AM05 gives titanium [Im-3m] a mean atomic volume of 16.5 Å^3/atom. Experimentally, it has a volume of 17.68 Å³/atom (298 K, diffraction).
DFT (PBEsol) predicts that CuFeSb [R3m] has a compression modulus of 110 GPa.
HSE06 hybrid DFT gives the neutral carbon interstitial in Sr₃Ca₄Zn [P4/mmm] (supercell size: 32 atoms) a density of electronic states g(E) within roughly 0.4 eV on either side of the Fermi level of 0.853 states/eV per atom.
HSEsol gives a slab cut parallel to the (100) plane of Sc₂Ni₆Si (thickness ≈ 8 Å, indices referred to the ordered cell, Co substituted for the outermost Ni) a net magnetization of 0.54 μ_B/atom.
r2SCAN meta-GGA gives gallium at the silicon position in silicon dioxide [R-3] (sublattice concentration 1/12) a total spin moment per cell of 1 Bohr magnetons and a largest local spin magnetic moment μ_spin of 0.312 Bohr magnetons.
r2SCAN meta-GGA gives the (0 1 0) facet of Sc₆Ge₂PTe₃ [C2/m] (5.9 Å thick film) a work function Φ of 4.03 eV.
HSE06 hybrid DFT predicts that a neutral oxygen-site vacancy (site 4 of 5) in H₂InPO₅ [P-1] (supercell size: 36 atoms) has an avg. 1NN radial relaxation around the defect (+ outward, − inward) of -0.607 Å and a largest host-atom relaxation distance of 0.672 Å.
mBEEF predicts that the (11-20) facet of NiSnSb₂ [P3m1] (6.1 Å thick film) has a work function Φ of 4.74 eV.
r2SCAN+rVV10 predicts that rhodium at the cobalt position (11-fold site) in Co₃Zn₂Ge₂ [R-3m] (sublattice concentration 1/12) has a ΔE_sub of -0.77 eV.
HSE06 hybrid DFT predicts that the (0001) surface of La2Se3 [R-3c] (13.0 Å film) has an electron affinity (EA) of 4.34 eV.
HISS predicts that barium at the calcium position in CaCu₃S₃ [R-3] (sublattice concentration 1/8) has a density of electronic states g(E) within roughly 0.4 eV on either side of the Fermi level of 0.443 states/eV per atom.
r2SCAN+D3(BJ) gives a neutral Pt vacancy (4-fold site) in Ca2Pt3PdAl4 [P-4m2] (40-atom cell, from the pure elements) a formation energy of 2.40 eV.
HSE06 hybrid DFT gives Mn substituting for Cr (site 2 of 4) in Cr2Nb2C3Si [P3m1] (25% Mn) a density of electronic states g(E) within roughly 0.4 eV on either side of the Fermi level of 0.240 states/eV per atom, a spin polarization near the Fermi level of 8.56 %, a total spin moment per cell of 10.46 Bohr magnetons and a largest local spin magnetic moment μ_spin of 3.443 Bohr magnetons.
r2SCAN+SOC gives phosphorus at the tellurium position (site 4 of 5) in Ge₆STe₅ [P1] (sublattice concentration 1/10) (remark: doubtful: it includes the strain energy of another functional's geometry) a ΔE_sub of 0.63 eV.
r2SCAN meta-GGA gives the (1 1 0) facet of Nb₈Au [I4/mmm] (20.5 Å thick film) an average nearest-neighbor distance of 2.808 Å, a slab thickness d between the centres of the outermost atoms of 18.33 Å and a minimum interatomic distance of 2.753 Å.
r2SCAN+SOC predicts that the (0001) surface of Ba3Sr3Ca [P63/m] (6.9 Å film) (remark: doubtful: it includes the strain energy of another functional's geometry) has a γ_surf of 0.35 J/m^2.
rev-vdW-DF2 predicts that a neutral H interstitial in Cd4Zn2Se5Te [Cm] (36-atom cell, from the pure elements) (remark: doubtful: it includes the strain energy of another functional's geometry) has a formation energy of 2.00 eV.
PBEsol+SOC predicts that nickel at the copper position in alpha-copper indium diselenide (25% Ni substitution) has a total spin moment per cell of 1.035 Bohr magnetons, a largest local spin magnetic moment μ_spin of 0.691 Bohr magnetons and a maximum on-site orbital magnetic moment (absolute value) of 0.132 Bohr magnetons.
r2SCAN+rVV10 predicts that neutral antisite beryllium on the boron sublattice (site 3 of 3) in BeB₂C₂ [Pmmn] (40-atom host supercell, chemical potentials taken from the elemental phases) has a formation energy of 2.82 eV.
WC predicts that the (110) surface of Pt [I4/mmm] (11.9 Å film) has a density of electronic states g(E) within roughly 0.2 eV on either side of the Fermi level of 1.190 states/eV per atom.
r2SCAN meta-GGA predicts that a slab cut parallel to the (001) plane of Pt₂SnBi (~15 Å thick ({10-10} of the parent hexagonal lattice), outermost Bi replaced by Sb) has a work function Φ of 4.84 eV.
r2SCAN meta-GGA gives HfMoWO9 [P4mm] a spin polarization near the Fermi level of -65.90 % and a largest local spin magnetic moment μ_spin of 0.529 Bohr magnetons.
HSE06 hybrid DFT predicts that the (0 1 0) facet of InGa₃AlP₅ [Cm] (3.9 Å thick film) has a calculated electronic band gap of 2.69 eV.
r2SCAN meta-GGA gives zinc at the aluminum position in Ti₂WAl [P4/mmm] (sublattice concentration 1/8) an a-axis length of 3.244 Å, a lattice parameter c of 6.105 Å, a ⟨d⟩ from the doped site to its 14 NNs of 2.959 Å and a relative variation of the volume per atom of -0.224 %.